How well do first-principles methods describe marcasite-type NaO2?

Highest zone-center phonon (calculated without LO-TO splitting). Measurements give 1163 cm⁻¹ (Raman scattering) and 1161 cm⁻¹ (Raman). Calculations give 1232 cm⁻¹ with r²SCAN.

Density. Measurements give 2.25 g/cm³ (marcasite type (III), below -77 C). Calculations give 2.18 g/cm³ with PBE, 2.22 g/cm³ with HSE06, 2.31 g/cm³ with r²SCAN, 2.32 g/cm³ with r2SCANh, 2.475 g/cm³ with PBEsol and 2.37 g/cm³ with r2SCAN+rVV10.

Volume. Measurements give 13.53 Å³/atom (diffraction). Calculations give 13.94 Å³/atom with PBE, 13.71 Å³/atom with HSE06, 13.13 Å³/atom with r2SCANh, 12.3 Å³/atom with PBEsol, 13.16 Å³/atom with r²SCAN and 12.85 Å³/atom with r2SCAN+rVV10.